{"formula": "CoCu₂Al₄", "sg": "Cmmm", "xc": "LDA", "computed band gap [eV]": 0.0}
{"formula": "Cs₂TlAlCl₆", "sg": "Fm3̄m", "xc": "PBEsol", "Poisson's ratio (Hill average)": 0.334, "longitudinal speed of sound in a polycrystal [km/s]": 2.985, "transverse speed of sound in a polycrystal [km/s]": 1.490, "elastic Debye temperature [K]": 159.8}
{"formula": "NiAgRu₃", "sg": "Cm", "xc": "MACE-MPA-0 (machine-learned potential)", "bulk modulus [GPa]": 196}
{"formula": "C₁₁H₂₄Cl₆Al₂Te₂", "sg": "P1̄", "xc": "mBEEF", "computed smallest direct gap [eV]": 4.677}
{"formula": "GaTaO₄", "sg": "Cmmm", "xc": "HSE06", "computed band gap [eV]": 3.7, "measured": "GaTaO4 (P2/c): band gap = 4.61 eV (powder, diffuse reflectance)"}
{"formula": "TiPtO₄", "sg": "P2/m", "xc": "rev-vdW-DF2", "shortest distance from Pt to another atom [Å]": 2.003}
{"formula": "NbFe2Pd8", "sg": "C2/m", "xc": "r²SCAN", "volume [Å³ per atom]": 15}
{"formula": "CrWPt₆", "sg": "P6̄m2", "xc": "HSE06", "volume [Å³ per atom]": 15}
{"formula": "TaFeN₄", "sg": "P2₁2₁2", "case": "with the lattice vectors of FeRuN₄", "xc": "vdW-DF2", "density of states within about 0.4 eV of the Fermi level [states/eV per atom]": 0.483}
{"formula": "FeAg₃F₇", "sg": "Cmmm", "xc": "AM05", "remark": "doubtful: it includes the strain energy of another functional's geometry", "energy of formation [eV per atom]": -1.5}
{"formula": "CoNi₅", "sg": "P4/mmm", "case": "biaxial ε_∥ = +0.5%, (001) plane", "xc": "HSE06", "density of states within about 0.2 eV of the Fermi level [states/eV per atom]": 0.428, "spin polarisation near the Fermi level [%]": -54.39, "largest spin moment on one atom [μB]": 2.144}
{"formula": "GeSSe", "case": "sheet", "xc": "PBEsol", "remark": "doubtful", "ionization potential [eV]": 6.2}
{"formula": "Ta4Os2NiPdSn4", "sg": "I-4", "xc": "r2SCAN+rVV10", "mean electron mass [electron masses]": 0.67}
{"formula": "VNiSi₃", "sg": "P2/m", "case": "with the lattice vectors of HfNiSi₃", "xc": "HSE06", "net moment [μB per atom]": 0.4}
{"formula": "BaS", "sg": "Pm3̄m", "case": "pressurized to 3 GPa", "xc": "GLLB-SC", "mean electron mass [electron masses]": 0.38}
{"formula": "ordered In₀.₇₅Ga₀.₂₅N", "sg": "R3̄m", "xc": "HSE06", "lattice constant a [Å]": 3.208, "lattice constant c [Å]": 31.53, "density [g/cm³]": 8.335, "mean distance to the nearest neighbour [Å]": 2.255, "shortest distance from N to its first shell of neighbours [Å]": 2.186, "longest distance from N to its first shell of neighbours [Å]": 2.310}
{"formula": "Rb₃TaSeTe₃", "sg": "Cm", "case": "ordered Cm structure with 53% unlike-atom pairs", "xc": "r²SCAN", "remark": "doubtful: a label or description may not fit the structure that was computed", "energy relative to the R3m order [meV/atom]": -1.374}
{"formula": "ordered Ta₂.₇₅Nb₀.₂₅Cr", "sg": "Pm3̄m", "case": "ε_[111] = +1%, uniaxial", "xc": "PBEsol", "density of states within about 0.4 eV of the Fermi level [states/eV per atom]": 1.202, "energy relative to the unstrained cell [meV/atom]": 0.571, "uniaxial stress, positive in tension [GPa]": 1.249}
{"formula": "C₆H₆F₈O₆", "sg": "C2/c", "case": "pressurized to 1 GPa", "xc": "rVV10", "volume [Å³ per atom]": 10, "measured": "C6H6F8O6 (C2/c) at ambient pressure: volume = 11.06 Å³/atom (293 K, diffraction)"}
{"formula": "Mg₅Ag₆In", "sg": "Immm", "xc": "PET-MAD-S 1.6 (machine-learned potential)", "shear modulus (Hill average) [GPa]": 27.84, "Young's modulus (Hill average) [GPa]": 73.35, "Poisson's ratio (Hill average)": 0.317, "longitudinal speed of sound in a polycrystal [km/s]": 3.939, "transverse speed of sound in a polycrystal [km/s]": 2.038, "elastic Debye temperature [K]": 258.1}
{"formula": "YLu2Hg3", "sg": "P4/mmm", "xc": "r²SCAN", "density of states within about 0.2 eV of the Fermi level [states/eV per atom]": 0.637}
{"formula": "MnGa₂S₄", "sg": "P3̄m1", "xc": "rVV10", "remark": "not the ground state", "density [g/cm³]": 3.600, "mean distance to the nearest neighbour [Å]": 2.323, "lattice constant a [Å]": 3.740, "lattice constant c [Å]": 12.28, "mean distance from the Mn site to its 6 nearest neighbours [Å]": 2.544, "measured": "MnGa2S4 (α, C2/c): density = 3.6 g/cm³ (X-ray density)"}
{"formula": "Pt₂GeSi₂", "sg": "P6₃/mmc", "case": "with the lattice vectors of Pt₂SnSi₂", "xc": "r²SCAN", "mean distance to the nearest neighbour [Å]": 2.509, "mean distance from the Ge site to its 6 nearest neighbours [Å]": 2.757}
{"formula": "La₃Cu", "sg": "Pnma", "xc": "PET-OMat-S (machine-learned potential)", "energy of formation [eV per atom]": -0.1}
{"formula": "AgInTe₂", "sg": "P3m1", "xc": "PET-OMAD-S (machine-learned potential)", "lowest optical phonon at the zone centre (negative if imaginary) [cm⁻¹]": 25.12}
{"formula": "Zr₅Al₂C₃", "sg": "R3̄m", "case": "with the lattice vectors of Ti₅Al₂C₃", "xc": "vdW-DF-C09", "density of states within about 0.2 eV of the Fermi level [states/eV per atom]": 0.563}
{"formula": "CaAgTeF", "sg": "P4/nmm", "case": "+0.5% uniaxial strain along [001]", "xc": "r²SCAN", "volume [Å³ per atom]": 21}
{"formula": "Cu₂Ni₃Sn₂", "sg": "C2/m", "xc": "r²SCAN", "density of states within about 0.2 eV of the Fermi level [states/eV per atom]": 0.549}
{"formula": "MgCN₂", "sg": "R3̄m", "case": "ε_[0001] = -1%, uniaxial", "xc": "PBEsol", "volume [Å³ per atom]": 11}
{"formula": "alpha-KrF₂", "case": "pressurized to 4 GPa", "xc": "r2SCAN+rVV10", "computed band gap [eV]": 3.1}
{"formula": "RhAgIr₆", "sg": "P4/mmm", "xc": "r²SCAN", "bulk modulus [GPa]": 316}
{"formula": "Ta₂W₂Ir", "sg": "I4/mmm", "xc": "vdW-DF3-opt2", "energy of formation [eV per atom]": -0.2}